With r2SCAN, we obtain for KHgAs(11$\bar{2}$0) (P6$_{3}$/mmc, No. 194) (film thickness 9.0 Å) an ionization potential of 3.98 eV.
With PBE, we obtain for a neutral Ir-on-Ni antisite in IrNiAs (P4/nmm) (24-atom cell, from the pure elements) (remark: doubtful: it includes the strain energy of another functional's geometry) a formation energy of 1.57 eV.
Calculations on Mn$_{9}$Cu$_{3}$C$_{2}$N (P$\bar{3}$m1, No. 164) with PBE yield a net magnetic moment of 1.27 μB per atom.
With PBEsol, we obtain for Te$_{4}$Se$_{5}$ (P1, No. 1) a shear modulus (Hill average) of 19.43 GPa and a Young's modulus (Hill average) of 48.53 GPa.
Calculations on a 2D slab of ordered HfSe$_{1.5}$S$_{0.5}$ with optB88-vdW yield a calculated band gap of 0.72 eV.
With LAK, we obtain for the neutral Al self-interstitial (Al$_{\mathrm{i}}$) in ordered AlP$_{0.75}$Sb$_{0.25}$ (Cm, No. 8) (32-atom supercell, elemental reference states) (remark: doubtful: it includes the strain energy of another functional's geometry) a formation energy of 4.13 eV.
With PBE, we obtain for rhombohedral Sb(10$\bar{1}$1) (R$\bar{3}$m, No. 166) (film thickness 10.8 Å) a work function of 4.51 eV. In the lab, Sb (rhombohedral, R-3m) shows a work function of 4.55 eV.
With SevenNet-l3i5+D3(BJ) (machine-learned potential), we obtain for a 2D slab of LiOH (P4/nmm, No. 129) (1 layer thick) a formation energy of -1.53 eV per atom.
With PW91, we obtain for ScCuS$_{2}$(11$\bar{2}$0) (P3m1, No. 156) (film thickness 3.8 Å) a calculated band gap of 1.58 eV. In experiments on bulk ScCuS2 (P3m1), the band gap is 1.8 eV (optical absorption).
With PET-MAD-S 1.6 (machine-learned potential), we obtain for TiAl$_{2}$ (Cmmm, No. 65) a volume of 15.7 Å³ per atom. In experiments on TiAl2 (Cmmm), the volume is 16.09 Å³/atom (diffraction).
With LDA, we obtain for a neutral Ge-on-Sn antisite in SnGeSTe (R3m) (28-atom cell, from the pure elements) (remark: doubtful: it includes the strain energy of another functional's geometry) a formation energy of 0.57 eV.
Calculations on LiCoF$_{4}$ (P2$_{1}$/c, No. 14) with PBE (remark: not the ground state) yield a largest spin moment on one atom of 3.115 μB. As measured, it has an ordered moment of 3.62 μB (for Co, at 2 K, by neutron diffraction, on a powder).
Calculations on the (010) surface of In2GaAsSb2 (Imm2) (19.9 Å film) with LDA (remark: doubtful: the k-points may have missed a band edge, or a crossing of bands) yield an ionization potential of 4.69 eV.
With PBEsol, we obtain for a neutral Be-on-As antisite (BeAs) (site 1 of 3) in ordered BeSiAs$_{1.5}$P$_{0.5}$ (Pm, No. 6) (periodic cell with 32 atoms) a density of states within about 0.4 eV of the Fermi level of 0.137 states/eV per atom.
With SCAN, we obtain for a neutral vacant Mg site (VMg) in MgAl$_{2}$ (Fd$\bar{3}$m, No. 227) (supercell size: 48 atoms, chemical potential limit: Mg-rich) (remark: doubtful: it includes the strain energy of another functional's geometry) a formation energy of 1.40 eV.
Calculations on ZrHfO4 (I-4m2) with PBE yield a volume of 14.4 Å³ per atom.